DFT-PBE predicts that the (100) surface of GeSi2C2Sn in I-4m2 (3.5 Å film) (remark: doubtful: the gap is so narrow that the bands may be crossed or inverted) has a calculated Eg of 0.11 eV.
DFT-HSE06 predicts that a sheet of HfSSe has a calculated Eg of 1.44 eV.
HSE06@PBE predicts that the (001) surface of cerussite (PbCO3) in Pnma (4.3 Å film) has a calculated Eg of 4.85 eV. Experiment gives bulk PbCO3 (Pnma) a band gap of 4.4 eV.
DFT (LDA) gives the (100) surface of HfO2 in Pca21 (10.4 Å film) a calculated Eg of 4.12 eV. Experimentally, bulk HfO2 (monoclinic, P21/c) has a band gap of 5.7 eV.
PBE0@PBE predicts that OsSbSe in P21/c has a calculated Eg of 2.44 eV.
vdW-DF-C09 gives a sheet of Bi2Te3 in R-3m (2 layers) a calculated Eg of 0.57 eV. In experiments on Bi2Te3 (R-3m), the band gap is 0.5 eV (film, 1 layer, In situ ARPES).
vdW-DF2 predicts that the (11-20) surface of Al3As2Sb in P3m1 (10.3 Å film) has a calculated Eg of 0.81 eV.
DFT-HSE06 predicts that CoNiO3 in R3c has a calculated Eg of 0.00 eV.
PBEsol+D3 gives a (11-20) slab of AlAs2Ga2P in P3m1 (4.0-Å-thick slab) a calculated Eg of 1.78 eV.
HSE06@PBE predicts that δ-GaSe in P63mc has a calculated Eg of 1.69 eV. When GaSe (P63mc) is measured, the band gap is 2.3 eV (film, 3 layers, 77 K, scanning tunnelling spectroscopy).
DFT-PBE gives the (100) surface of Cu2ZnPbS4 in I-4 (11.1 Å film) a calculated Eg of 0.00 eV.
DFT-PBEsol gives Ba2SrZrTi2O9 in P-3m1 a calculated Eg of 2.13 eV.